First-principles data

GGA-PBEsol gives cubic CaTiO$_3$ in Pm$\bar{3}$m (lattice fixed to that of SrTiO$_3$) a theoretical smallest valence-to-conduction band gap at the same k-point of 2.217 eV. In experiments on unstrained CaTiO3 (orthorhombic perovskite, Pnma), the smallest direct gap is 3.5 eV (Gamma-Gamma, approximate).

GGA-PBE gives trigonal Ga$_2$AlN$_3$ in P3m1 a theoretical smallest valence-to-conduction band gap at the same k-point of 2.606 eV. In experiments on Ga2AlN3 (alloy, P63mc), the band gap is 4.09 eV (film, photoluminescence peak).

r²SCAN gives rhombohedral ordered Na$_{0.5}$Li$_{0.5}$NbO$_3$ in R3 ([0001] axis strained uniaxially by -1.5%) a theoretical smallest valence-to-conduction band gap at the same k-point of 3.621 eV.

HSE06@PBE gives monoclinic ZrSi$_3$O$_8$ in C2 a theoretical smallest valence-to-conduction band gap at the same k-point of 6.996 eV.

GW (G0W0@PBE) gives cubic perovskite RbMgF$_3$ in Pm$\bar{3}$m a theoretical smallest valence-to-conduction band gap at the same k-point of 11.40 eV.

HSE06@PBE gives rhombohedral PbHgS$_2$ in R3m a theoretical smallest valence-to-conduction band gap at the same k-point of 1.656 eV.

mBJ predicts that tetragonal HfZrGeTiO$_8$ in I$\bar{4}$ has a theoretical smallest valence-to-conduction band gap at the same k-point of 4.396 eV.

DFT-LDA predicts that 1:2 ordered perovskite Ba$_3$MgNb$_2$O$_9$ ([0001] axis strained uniaxially by -2.4%) has a theoretical smallest valence-to-conduction band gap at the same k-point of 2.836 eV.